Simulation summary

Within HSE06, C2N2 in #205 is found to have a calculated minimum direct energy gap of 6.43 eV.
Ba4Cu6NiO15Y2 in #38 was studied in r2SCAN, where its cell volume per atom equals 13.3 Å^3/atom.
MgTe2Zn in #115 was studied in r2SCAN, where its net spin moment equals 0.00 Bohr magnetons per atom.
Measurements on YPb2 (Cmcm) find a volume of 27.77 Å³/atom (diffraction). YPb2 in P6/mmm was studied in r2SCAN, where its cell volume per atom equals 29.7 Å^3/atom.
Within r²SCAN+rVV10, AgZnGaSe3 in I-42d is found to have a mean surface energy of the equilibrium morphology of 0.50 J/m², an area fraction of the dominant facet family in the Wulff shape of 56 %, an equilibrium morphology flatness of 1, an elongation of the Wulff shape of 1.09, a Wulff crystal sphericity of 0.917 and a ΔE_f (5 nm particle) of -0.507 eV per atom.
Within r2SCAN, the (111) surface of L12 CrNi3 is found to have an adsorption energy of H2O calculated with the r²SCAN functional of -0.80 eV, an adsorption energy of NH3 calculated with the r²SCAN functional of -1.21 eV and a r2SCAN adsorption energy difference (H2O minus NH3) of 0.406 eV.
Within r²SCAN+rVV10, the neutral point defect Vac_Se in Cd3Se4Zn in #215 (Se-rich regime) is found to have a formation enthalpy of 2.75 eV.
HoZr3Ir2 in Fd-3m was studied in r2SCAN, where its shear modulus equals 31 GPa and its modulus of elasticity in tension equals 86 GPa.